{"compound": "MnFeNiGa(110)", "space_group": "No. 216", "system": "4.0 Å thick", "method": "r²SCAN", "electron work function [eV]": 4.28}
{"compound": "Sr2Ni2GeSi", "space_group": "P4mm", "method": "DFT-LDA", "density of states within about 0.4 eV of the Fermi energy [states/eV per atom]": 0.721}
{"compound": "NbRh₅(100)", "space_group": "No. 65", "system": "5.7 Å thick", "method": "HSE", "electron work function [eV]": 4.71}
{"compound": "Mg₃Zn₅O₈", "space_group": "No. 160", "system": "V_Zn× center (site 4 of 5), 48-site supercell, all Δμ = 0 relative to the elemental phases", "method": "GGA-PBEsol", "formation enthalpy [eV]": 5.53}
{"compound": "MgSc₂Ni(110)", "space_group": "No. 123", "system": "6.8 Å thick", "method": "r2SCAN+rVV10", "density of states within about 0.2 eV of the Fermi energy [states/eV per atom]": 0.865}
{"compound": "Cs2RbAsF6", "space_group": "Fm-3m", "system": "In substituting for As, 1 in 4", "method": "GGA-PBEsol", "calculated largest gap near E_F [eV]": 3.699, "calculated E_gap (HOMO-LUMO) [eV]": 3.699}
{"compound": "NbTeBr₃", "space_group": "No. 13", "system": "Cuᵢ× center, supercell of 40 atoms", "method": "DD-r2SCANH", "total magnetic moment per cell [Bohr magnetons]": 1, "maximum spin magnetic moment on a single atom [Bohr magnetons]": 0.921}
{"compound": "HfTi2VN4", "space_group": "P4mm", "system": "Sn substituting for Ti (site 1 of 2), 1 in 8", "method": "r2SCAN+D3(BJ)-ATM", "remark": "doubtful: the cells may be in different spin or electronic states, so their differences needn't come from the stated change", "density of states within about 0.4 eV of the Fermi energy [states/eV per atom]": 0.418}
{"compound": "SbAsP₆", "space_group": "No. 146", "method": "r²SCAN", "average volume per atom [Å³/atom]": 22.0}
{"compound": "Y₃Sc₂(001)", "space_group": "No. 15", "system": "4.1 Å thick", "method": "GGA-PBEsol", "density of states within about 0.2 eV of the Fermi energy [states/eV per atom]": 2.424}
{"compound": "HfZr₂SiC₄(112̄0)", "space_group": "No. 156", "system": "8.6 Å thick", "method": "HSE", "calculated energy gap [eV]": 1.33}
{"compound": "L12 ScRh₃", "method": "r²SCAN", "average volume per atom [Å³/atom]": 14.8, "lab value": "volume = 14.81 Å³/atom (diffraction)"}
{"compound": "TaNi₃", "space_group": "No. 223", "system": "Cu_Ni center, sublattice concentration 1/24", "method": "OFR2", "density of states within about 0.4 eV of the Fermi energy [states/eV per atom]": 0.833}
{"compound": "Mg₆Pd₂Zn(112̄0)", "space_group": "No. 164", "system": "9.2 Å thick", "method": "GGA-PBEsol", "surface energy γ [J/m2]": 0.90}
{"compound": "WCrFeAl(110)", "space_group": "No. 216", "system": "6.2 Å thick", "method": "r²SCAN", "density of states within about 0.2 eV of the Fermi energy [states/eV per atom]": 0.542, "spin polarisation near the Fermi level [%]": 2.39, "maximum spin magnetic moment on a single atom [Bohr magnetons]": 3.149}
{"compound": "CdSn₅Te₅S", "space_group": "No. 8", "method": "r²SCAN", "remark": "doubtful: the gap is so narrow that the bands may be inverted", "reciprocal of the direction-averaged inverse hole effective mass [mₑ]": 0.141}